First-principles data

Compound	Symmetry	Case	Functional	Remark	Result	experimental value
Zr2GePTe2	P-4m2, no. 115	lattice fixed to that of Zr2GeAsTe2	rev-vdW-DF2	-	reflectance at 589 nm 51.79 %; real refractive index (589 nm) 4.098; k at 589 nm 2.831; real refractive index (193 nm) 1.290; k at 193 nm 2.412	-
Sn3Ag2Ba	P6/mmm, no. 191	-	GGA-PBEsol	-	cell volume per atom 26.1 Å³ per atom	-
In3Co4Mg	P4/mmm, no. 123	-	GGA-PBEsol	-	calculated E_g 0.00 eV	-
Al3GaPt4La2	P-4m2, no. 115	-	mBEEF	-	D(E) averaged from about 0.2 eV below to about 0.2 eV above E_F 0.727 states/eV per atom	-
In2NiIrMg4	P-6m2, no. 187	-	HSE06 hybrid DFT	without LO-TO splitting	top zone-centre optical mode 300 cm-1	-
fcc Ar	Fm-3m, no. 225	-	rVV10	-	conduction-band effective mass 0.54 m₀	electron mass 0.5 m_e (solid, from Wannier series of Xe impurity, impurity exciton spectra)
GaNiLa2O6	C2/m, no. 12	magnetic moments reversed on every other (001) plane	HSE06 hybrid DFT	doubtful: it includes the strain energy of another functional's geometry	total energy minus that of the run with ferromagnetic starting moments -5.44 meV per Ni atom	-
rhombohedral Bi2Se3	R-3m, no. 166	under uniaxial strain of +3% in the [1-100] direction	r2SCAN+D3(BJ)	-	cell volume per atom 29.3 Å³ per atom	unstrained Bi2Se3 (R-3m): volume 28.38 Å³/atom (diffraction)
Ni3Pt3TiHf	Fmmm, no. 69	P = 6 GPa	GGA-PBEsol	-	D(E) averaged from about 0.4 eV below to about 0.4 eV above E_F 0.488 states/eV per atom	-
Ni2PtFe3	Cmmm, no. 65	-	GGA-PBEsol	-	cell volume per atom 11.7 Å³ per atom	-
NiAg8	I4/mmm, no. 139	(001) biaxial strain, ε = +3%	GGA-PBEsol	-	strain energy 6.141 meV per atom; avg. in-plane stress (+ = tension) 1.744 GPa	-
α-GeSe	Pnma, no. 62	+1.5% [010] uniaxial strain, lateral dimensions fixed	rev-vdW-DF2	-	conduction-band effective mass 0.24 m₀	-